Calculated properties

Zn2TiON2 (Cmc21), temperature: 300
functional: HSE
lattice thermal conductivity along c at 300 K by the Boltzmann equation in HSE06: 29.85 W/(m K)

calcite-type ScBO₃, temperature: 300
functional: HSE
lattice thermal conductivity along c at 300 K by the Boltzmann equation in HSE06: 17.74 W/(m K)
experimental value: thermal conductivity = 23 W/(m K) (along c, 300 K, absolute steady-state longitudinal heat flow)

Cu3PSe2S2 (C2), temperature: 300
functional: HSE
lattice thermal conductivity along c at 300 K by the Boltzmann equation in HSE06: 2.27 W/(m K)

trigonal Rb₃LaSb₂O₆ (P-3m1), temperature: 300
functional: HSE
lattice thermal conductivity along c at 300 K by the Boltzmann equation in HSE06: 0.76 W/(m K)

orthorhombic MgHg₂Te₃ (Imm2), temperature: 300
functional: HSE
lattice thermal conductivity along c at 300 K by the Boltzmann equation in HSE06: 1.22 W/(m K)

hexagonal CaAl₉HfO₁₅(BO₃) (P6₃/m), temperature: 300
functional: HSE
lattice thermal conductivity along c at 300 K by the Boltzmann equation in HSE06: 7.45 W/(m K)

tetragonal AgGa₂AsSe₂ (I-4m2), temperature: 300
functional: HSE
lattice thermal conductivity along c at 300 K by the Boltzmann equation in HSE06: 1.45 W/(m K)

BaMo2O4(PO4)2 (P21/c), temperature: 300
functional: HSE
lattice thermal conductivity along c at 300 K by the Boltzmann equation in HSE06: 1.61 W/(m K)

orthorhombic AgZnGaTe₃ (C222₁), temperature: 300
functional: HSE
lattice thermal conductivity along c at 300 K by the Boltzmann equation in HSE06: 3.32 W/(m K)

SrGeTeO6 (P312), temperature: 300
functional: HSE
lattice thermal conductivity along c at 300 K by the Boltzmann equation in HSE06: 5.50 W/(m K)

orthorhombic InS (Pnnm), temperature: 300
functional: HSE
lattice thermal conductivity along c at 300 K by the Boltzmann equation in HSE06: 9.73 W/(m K)

orthorhombic Mg₄HgS₅ (Cmc2₁), temperature: 300
functional: HSE
lattice thermal conductivity along c at 300 K by the Boltzmann equation in HSE06: 6.01 W/(m K)
rise in the lattice thermal conductivity in HSE06 at 300 K with one isotope of each element: 2.55 %